DFT results

[PBEsol] V6N in P-31m, on the lattice of Mn6N: calculated VBM–CBM gap = 0.0 eV
[HSE06] La2Ni3MnSi4 in P-4m2: calculated VBM–CBM gap = 0.0 eV
[HSE06] Ti2NbNi3Cu3Al3 in Imm2, at 20 GPa: calculated VBM–CBM gap = 0.0 eV
[WC] InF3 in R-3c: calculated VBM–CBM gap = 4.3 eV; vs expt.: band gap = 8.2 eV
[rev-vdW-DF2] SnPt3S8 in C2/m, +2.4% (100) biaxial strain, out-of-plane dimension fixed: calculated VBM–CBM gap = 0.5 eV
[WC+SOC] hexagonal close-packed Zr: calculated VBM–CBM gap = 0.0 eV; vs expt.: band gap = 0 eV (a metal, no gap)
[GLLB-SC] Mg3Cd2Zn3O8 in Cm, at 12 GPa: calculated VBM–CBM gap = 2.1 eV
[HSE06] TlAsP2S6 in P2_1: calculated VBM–CBM gap = 2.5 eV
[DD-RSH-CAM] ordered Ge0.5Si2.5N4 in I-4: calculated VBM–CBM gap = 6.1 eV
[HSE06] Y2TiIrSi2 in P-4m2: calculated VBM–CBM gap = 0.0 eV
[TASK] Ag2CO3 in P2_1/m: calculated VBM–CBM gap = 1.3 eV; vs expt.: band gap = 2.5 eV (monoclinic)
[r2SCAN+rVV10] Ag2FeCuP2O8 in P-4, [001] axis strained uniaxially by -1.5%: calculated VBM–CBM gap = 0.0 eV
[HSE06] UAu2Sn in R-3m: calculated VBM–CBM gap = 0.0 eV
[r2SCANh] Ag2HfWO6 in R3: calculated VBM–CBM gap = 3.3 eV
[HSE06] RuGe in P6/mmm: calculated VBM–CBM gap = 0.0 eV; vs expt.: RuGe (B20 cubic, P213): band gap = 0.15 eV (ceramic, electrical resistivity)
[HSE06] LiCoC4O4 in P-43m, at 8 GPa: calculated VBM–CBM gap = 5.6 eV
[HSE06] CsZn4As3 in P4/mmm: calculated VBM–CBM gap = 0.6 eV
[v2-sregTM] TiAgZn2 in Fm-3m: calculated VBM–CBM gap = 0.0 eV
[PBE0-1/3] Al8AsP3Sb4 in C2: calculated VBM–CBM gap = 2.9 eV
[HSE06] Ca2BiNbO6 in C2/m, [010] axis strained uniaxially by -2%: calculated VBM–CBM gap = 3.0 eV
[HSEsol] AuCu7 in Fm-3m: calculated VBM–CBM gap = 0.0 eV
[r2SCAN] Na2CuSnCl6 in R3, at 0.5 GPa: calculated VBM–CBM gap = 0.0 eV
[HSEsol] Pb2FeTaO6 in Pmm2 (remark: not the ground state): calculated VBM–CBM gap = 2.0 eV
[HSE06+D3] C26H8Br2F14N2O4 in P-1: calculated VBM–CBM gap = 2.6 eV